Computed values

Within DFT (PBEsol), rhombohedral Ti2CO (No. 166) is found to have a heat of formation of -1.90 eV per atom.
chalcopyrite MgSiAs2 (I-42d) was studied in r2SCAN meta-GGA (remark: doubtful: it includes the strain energy of another functional's geometry), where its heat of formation equals -0.42 eV per atom.
In4AlN2Sb3 (R3m) was studied in r2SCAN+D3(BJ)-ATM (remark: doubtful: it includes the strain energy of another functional's geometry), where its heat of formation equals 0.17 eV per atom.
orthorhombic La4SO3Te2 (No. 21) was studied in DFT (PBEsol), where its heat of formation equals -2.66 eV per atom.
Within MACE-MPA-0 (machine-learned potential), orthorhombic Li4C2PN3 (No. 38) is found to have a heat of formation of -0.50 eV per atom.
Within DFT-LDA, beta-silicon nitride (remark: doubtful: it includes the strain energy of another functional's geometry) is found to have a heat of formation of -1.40 eV per atom. When Si3N4 (P63/m) is measured, the formation enthalpy is -828 kJ/mol (powder, 298.15 K, fluorine combustion calorimetry).
InGaN2 (R-3m) was studied in DFT (PBE) (remark: doubtful: it includes the strain energy of another functional's geometry), where its heat of formation equals 0.22 eV per atom.
Within MACE-MPA-0 (machine-learned potential), monoclinic ZrSi2GeO8 (No. 10) is found to have a heat of formation of -2.60 eV per atom.
Within DFT (PBE), GeSb2Se2Te2 (R3m) (remark: doubtful: it includes the strain energy of another functional's geometry) is found to have a heat of formation of -0.17 eV per atom.
HfN (P63/mmc) was studied in DFT (PBEsol) (remark: doubtful: it includes the strain energy of another functional's geometry), where its heat of formation equals -1.94 eV per atom. In experiments on HfN (Fm-3m), the formation enthalpy is -369.2 kJ/mol (298.15 K).
tetragonal PtCo3Al4 (No. 123) was studied in SevenNet-l3i5 (machine-learned potential), where its heat of formation equals -0.73 eV per atom.
A 2D sheet of Ga8Te3SeS4 was studied in r2SCAN meta-GGA, where its heat of formation equals -0.60 eV per atom.
Within r2SCAN meta-GGA, spinel magnesium orthosilicate (remark: doubtful: it includes the strain energy of another functional's geometry) is found to have a heat of formation of -3.08 eV per atom. In the lab, it shows a formation enthalpy of -2130 kJ/mol (298.15 K).
triclinic In2GaAlSe4S2 (No. 1) was studied in DFT (PBE), where its heat of formation equals -0.56 eV per atom.
triclinic Hf2Sn2SeS7 (No. 1) was studied in MACE-MPA-0 (machine-learned potential), where its heat of formation equals -0.80 eV per atom.
zinc-blende SiGe (F-43m) was studied in DFT (PBEsol) (remark: doubtful: it includes the strain energy of another functional's geometry), where its heat of formation equals 0.03 eV per atom.
Within DFT (PBEsol), rhombohedral Li5Sn2 (No. 166) is found to have a heat of formation of -0.43 eV per atom. When it is measured, the formation enthalpy is -282 kJ/mol (δ).
Within DFT (PBEsol), trigonal Pb2SnSe3 (No. 164) is found to have a heat of formation of -0.50 eV per atom.
Within DFT (PBE), orthorhombic Ti3MoN2 (No. 44) (remark: doubtful: it includes the strain energy of another functional's geometry) is found to have a heat of formation of -1.06 eV per atom.
Within MACE-MPA-0 (machine-learned potential), orthorhombic Ta2NbAsO10 (No. 38) is found to have a heat of formation of -2.44 eV per atom.
cubic Li2AgAl (No. 216) was studied in MACE-MPA-0 (machine-learned potential), where its heat of formation equals -0.25 eV per atom.
Zr6CN5 (C2/m) was studied in SevenNet-0 (machine-learned potential), where its heat of formation equals -1.60 eV per atom.
Within PBE+D3, a 2D sheet of monoclinic Li3AlGa2S6 (No. 5) (1 layer) (remark: doubtful: it includes the strain energy of another functional's geometry) is found to have a heat of formation of -0.93 eV per atom.
Within DFT (PBEsol), tetragonal La3Si2 (No. 127) is found to have a heat of formation of -0.66 eV per atom.
Within PET-OMat-S (machine-learned potential), orthorhombic Ir2Co3 (No. 71) is found to have a heat of formation of 0.05 eV per atom.
monoclinic InAl3AsPSb2 (No. 8) was studied in PBE+D3, where its heat of formation equals -0.27 eV per atom.
Within revPBE+D3, rhombohedral ordered Si0.5Ge2.5N4 (No. 166) (remark: doubtful: it includes the strain energy of another functional's geometry) is found to have a heat of formation of -0.09 eV per atom.
Within r2SCAN+D3(BJ), a 2D sheet of orthorhombic copper(II) telluride (1 layer) is found to have a heat of formation of 0.04 eV per atom.
rhombohedral ordered Ga0.4Al0.6As (No. 160) was studied in DFT (PBE), where its heat of formation equals -0.43 eV per atom.
A 2D sheet of rhombohedral BiSbTe3 (No. 160) (1 layer) was studied in DFT (PBEsol) (remark: doubtful: it includes the strain energy of another functional's geometry), where its heat of formation equals -0.12 eV per atom.
cubic Cu8O2SeS (No. 216) was studied in AM05, where its heat of formation equals -0.03 eV per atom.
Within DFT (PBE), hexagonal ordered Hf0.5Zr0.5N (No. 187) (remark: doubtful: it includes the strain energy of another functional's geometry) is found to have a heat of formation of -1.71 eV per atom.